Simulation summary

K3LaAs2 (Ibam), (141)-oriented surface
functional: r2SCAN
surface energy: 0.35 J m-2

RaO (Fm-3m)
functional: HSE06 with spin-orbit coupling where it matters, at 300 K
electron density-of-states effective mass (HSE06): 1.14 m_e

NaNi2CoO4 (P2_1/m)
functional: r²SCAN+U+rVV10
highest magnetic moment on any atom: 1.64 Bohr magnetons
net magnetization: 0.00 T
energy by which FM order is favored over the best competing order: -68 meV per magnetic atom

Li2Sr3Sc2O5Te2 (I4/mmm)
functional: r2SCAN
crystal density: 4.66 g/cm3
ΔE vs. competing phases: 78 meV atom⁻¹
atomisation energy per atom: 5.31 eV per atom

TiNb3S6 (P6_322)
functional: r²SCAN+rVV10
bulk modulus: 101 GPa

MnAuTe4 (P2_1/c), (010)-oriented surface, slab: large
functional: RPBE
RPBE adsorption energy of H: 0.48 eV
E_ads of CO (RPBE): -0.72 eV
E_ads(H) − E_ads(CO) (RPBE): 1.20 eV

ordered Ta0.5Nb0.5Si2 (Amm2)
functional: r²SCAN+rVV10
net spin moment: 0.00 Bohr magnetons per atom

Ca3Ta4O12F2 (R-3m)
functional: HSE06
net spin moment: 0.00 Bohr magnetons per atom

HfF4 (R3m)
functional: r²SCAN+rVV10
net spin moment: 0.00 Bohr magnetons per atom

Al2TiN2 (P-6m2)
functional: r2SCAN
bulk modulus: 176 GPa

Sr3PtHfSnO9 (P21/c)
functional: HSE06
computed E_gap: 3.01 eV

Sr2BeAs2 (Pmmn)
functional: DD-RSH-CAM with spin-orbit coupling
computed lowest direct band-to-band transition energy minus band gap in DD-RSH-CAM: 0.38 eV

Be2SnSiN4 (Pc)
functional: r2SCAN
formation energy per atom: -0.90 eV per atom

Sr3Be2ZnSi3 (Cmcm)
functional: r2SCAN
formation energy per atom: -0.39 eV per atom

La2Ru (I4/mmm)
functional: r²SCAN+rVV10
bulk modulus: 43 GPa

Co3NiIr4As24 (R-3)
functional: r2SCAN
formation energy per atom: -0.36 eV per atom

A15 Ta, (110)-oriented surface
functional: r²SCAN+rVV10
work function: 4.21 eV
measured: Ta (Im-3m): work function 4.8 eV (single crystal, (110) face, linear temperature fit extrapolated to 0 K, thermionic emission)

Ag2CdSnTe2Se2 (Fmm2), interstitial H
functional: a hydrogen-like model (on r²SCAN+rVV10's band mass)
remark: a hydrogen-like estimate
deepest defect level measured from the nearest band edge: 0.01 eV
E_C − E_D: 0.01 eV

LaTa3O9 (Pnma), (100)-oriented surface
functional: r2SCAN
surface energy: 1.25 J m-2

Cu(HSO4)2 (P21/c)
functional: r²SCAN+U
crystal density: 2.95 g/cm3
ΔE vs. competing phases: 14 meV atom⁻¹

Ag2BeSiSe4 (I-4)
functional: r²SCAN, averaged at 300 K, over all directions
direction-averaged hole mass: 1.07 m_e

ZnAu2SnTe4 (I-42m)
functional: r²SCAN+rVV10
formation energy per atom: -0.15 eV per atom

CdSn2As2 (R-3m), (0001) surface
functional: r²SCAN+rVV10
surface energy: 0.51 J m-2

Nb2O5 (C2/m), compare: structure
functional: RPBE
V_RPBE: 14.46 Å³/atom
ΔE_f (RPBE): -2.503 eV per atom
measured: volume 14.64 Å³/atom (diffraction); Nb2O5 (phase not stated): formation enthalpy -1905.8 kJ/mol, or -2.8218 eV/atom

AlTaN2 (P6_3/mmc), neutral missing Al atom, Al-rich
functional: r2SCAN
formation enthalpy: 2.05 eV

Rb3YTeO6 (R-3c)
functional: PBEsol
bulk modulus: 48 GPa

CuBe2GaTe4 (I-4)
functional: HSE06 with spin-orbit coupling
difference between the direct and fundamental band gaps (HSE06+SOC): 0.25 eV
SOC-induced band gap narrowing (HSE06): 0.27 eV

Sc4Hf4SnC6 (P2/m)
functional: r2SCAN
volume: 15.9 Å³/atom

Y3NiBi3 (I-4m2)
functional: r2SCAN
crystal density: 8.11 g/cm3
ΔE vs. competing phases: 26 meV atom⁻¹
atomisation energy per atom: 4.35 eV per atom
DOS(E_F): 0.13 per eV per atom

Ta3BC2 (Cmcm)
functional: revTPSS
net spin moment: 0.00 Bohr magnetons per atom

ordered MoTe1.5Se0.5 (P3m1)
functional: HSE06
computed E_g^dir: 1.14 eV
computed band gap including spin-orbit coupling: 0.94 eV

ordered In0.5Ga0.5N (C222)
functional: r2SCAN
G: 77 GPa
modulus of elasticity: 200 GPa